{"compound": "cubic Sr3CaO4", "space_group": "Pm-3m", "method": "r2SCAN+rVV10", "magnetic moment [μ_B/atom]": 0.00}
{"compound": "monoclinic KSbS2", "space_group": "C2/c", "method": "HSE06+D3", "calculated smallest direct band-gap energy Eg,dir [eV]": 2.10, "ρ_calc [g/cm3]": 3.47, "energy above the convex hull of competing phases [meV/atom]": -22, "experiment": "band gap 1.67 eV (polycrystal, 300 K, database entry flagged as not calculated), density 3.19 g/cm³ (direct density measurement)"}
{"compound": "hexagonal NaNbB4", "space_group": "P6/mmm", "method": "PBE", "bulk modulus [GPa]": 140}
{"compound": "rhombohedral NaCeSe2", "space_group": "R-3m", "method": "r2SCAN", "bulk modulus [GPa]": 37}
{"compound": "tetragonal CaSiO3 (monocalcium silicate)", "space_group": "I4/mcm", "method": "r2SCAN", "calculated band gap [eV]": 5.01}
{"compound": "tetragonal Li2PbGeS4", "space_group": "I-42m", "method": "an optimally tuned hybrid with spin-orbit coupling", "calculated band gap [eV]": 2.44, "experiment": "optical gap 2.41 eV (reported as an indirect gap, at an unstated temperature)"}
{"compound": "tetragonal EuYBi", "space_group": "I4/mmm", "method": "r2SCAN+rVV10", "ρ_calc [g/cm3]": 7.63, "energy above the convex hull of competing phases [meV/atom]": 6, "atomization energy per atom [eV per atom]": 3.98, "N(EF) [per eV per atom]": 0.60}
{"compound": "cubic GdAg3", "space_group": "Pm-3m", "method": "r2SCAN", "ρ_calc [g/cm3]": 9.38, "atomization energy per atom [eV per atom]": 3.17, "N(EF) [per eV per atom]": 0.57}